DFT results

HSE06@PBE predicts that HgZn3S4 (Cm) has a theoretical minimum vertical band gap of 2.297 eV.
PET-MAD-S 1.6 (machine-learned potential) predicts that TiO2(B) (C2/m) (+1.5% uniaxial strain along [010]) has a V/N of 11.9 Å³/atom. When unstrained TiO2 (P42/mnm) is measured, the volume is 10.38 Å³/atom (diffraction).
r2SCAN meta-GGA gives In2Ga4As5Sb (P3m1) a unit-cell parameter a of 4.162 Å, a lattice parameter c of 20.55 Å, a mass density of 5.414 g/cc, a mean nearest-neighbour distance of 2.522 Å, a shortest In–neighbor distance in the first coordination shell of 2.597 Å and a maximum first-shell In–neighbour separation r_max of 2.719 Å.
r2SCAN meta-GGA gives WN (Fm-3m) an electronic DOS in a window of about ±0.2 eV centered on the Fermi energy of 0.654 states/eV per atom.